DFT results

PET-MAD-S 1.6 (machine-learned potential) run on HfSiTe (space group P4/nmm) finished: elastic modulus C44 = 24.25 GPa, VRH Poisson's ratio = 0.156, v_L (polycrystal) = 3.281 km/s, isotropic aggregate V_S = 2.095 km/s, Debye temperature derived from elastic moduli = 242.4 K
HSE06 run on niobium vanadium chromium nitride (Nb₃VCrN₅) (space group R3m) finished: magnetization M = 0.4 μB per atom
LDA run on GeSeTe (space group Immm) finished: V/N = 28 Å^3/atom
GAM run on magnesium mercury lead arsenide (MgHgPb₂As₄) (space group I4̄) finished: modulus of rigidity (Hill average) = 17.46 GPa, Hill-averaged Young's modulus = 44.57 GPa, elastic modulus C11 = 47.92 GPa, elastic modulus C12 = 25.94 GPa, elastic modulus C13 = 25.58 GPa, elastic modulus C33 = 49.13 GPa
PBEsol+DMFT run on Fe3Ni (space group Cmmm) finished: calculated band gap = 0.0 eV
PBE0@PBE run on AgBi₂S₃Cl (space group P2₁/m), (001) in-plane biaxial strain of +2% finished: calculated band gap = 1.8 eV
r2SCAN run on Mo-Pt-Ni compound Mo₄PtNi (space group P2/m) finished: density of states within about 0.4 eV of the Fermi energy = 0.769 states/eV per atom
r2SCAN+rVV10 run on nickel manganese niobium oxide (NiMn₂NbO₆) (space group P1) finished: magnetization M = 0.1 μB per atom
PBEsol run on hafnium oxide (HfO₂) (space group Pmn2₁), +2.25% shear, axes [100] and [010] (remark: doubtful) finished: harmonic average of the effective mass of holes over crystal directions = 3.338 mₑ
HSEsol run on Sr2NiWO6 (space group I4/m) finished: maximum site-projected spin moment = 1.726 μ_B; vs lab value: ordered moment = 1.9 μB (for Ni, give or take 0.2, at 1.5 K, by neutron diffraction, on a powder)
PET-MAD-S 1.6 (machine-learned potential) run on La₂Ni₂SnSiAs₂ (space group P4mm), (001) in-plane biaxial strain of +1% finished: V/N = 22 Å^3/atom
PET-OMAD-S (machine-learned potential) run on strontium tin arsenide (Sr₂SnAs₂) (space group Immm) finished: modulus of rigidity (Hill average) = 25.97 GPa, Hill-averaged Young's modulus = 66.05 GPa, VRH Poisson's ratio = 0.272, v_L (polycrystal) = 3.878 km/s, isotropic aggregate V_S = 2.172 km/s, Debye temperature derived from elastic moduli = 240.6 K
PBEsol run on L10 FePt, at a pressure of 8 GPa finished: V/N = 13 Å^3/atom; vs lab value: FePt (P4/mmm) at ambient pressure: volume = 13.70 Å³/atom (diffraction)
PBEsol run on Rh3Te2 (space group R32) finished: lowest zone-centre optic mode frequency (negative when imaginary) = 112.3 cm-1
MGGAC run on silver silicide (Ag₂Si₃) (space group P3̄m1) finished: density of states within about 0.2 eV of the Fermi energy = 0.267 states/eV per atom
LDA run on nickel cobalt germanide (NiCo₆Ge) (space group P6̄m2) finished: magnetization M = 1.1 μB per atom
optPBE-vdW run on TeS₂ (space group P4₁2₁2) finished: calculated band gap = 1.2 eV
rev-vdW-DF2 run on HI (space group Pnma) finished: V/N = 28 Å^3/atom; vs lab value: HI (C2/c): volume = 28.91 Å³/atom (diffraction)
LDA run on LaFe3Ge2 (space group P63/mmc), spins ferromagnetic (remark: doubtful: it includes the strain energy of another functional's geometry) finished: heat of formation = -0.4 eV atom⁻¹
PBEsol run on TaIr (space group Pm-3m) finished: V/N = 16 Å^3/atom; vs lab value: TaIr (Pmma): volume = 15.47 Å³/atom (diffraction)
SCAN run on La₆SbBi₅ (space group C2/m) (remark: doubtful: it includes the strain energy of another functional's geometry) finished: heat of formation = -1.3 eV atom⁻¹
rMS-RPBEl run on vanadium nickel silicide (VNiSi) (space group Pnma), (010) in-plane biaxial strain of -1% finished: density of states within about 0.4 eV of the Fermi energy = 0.741 states/eV per atom
PBEsol run on Hf-Pt-Au compound Hf₄Pt₃Au (space group Pm) (remark: without LO-TO splitting) finished: highest Γ-point phonon frequency = 165 cm-1
r2SCAN run on potassium cobalt fluoride (K₂CoF₆) (space group Fm3̄m) finished: maximum site-projected spin moment = 3.456 μ_B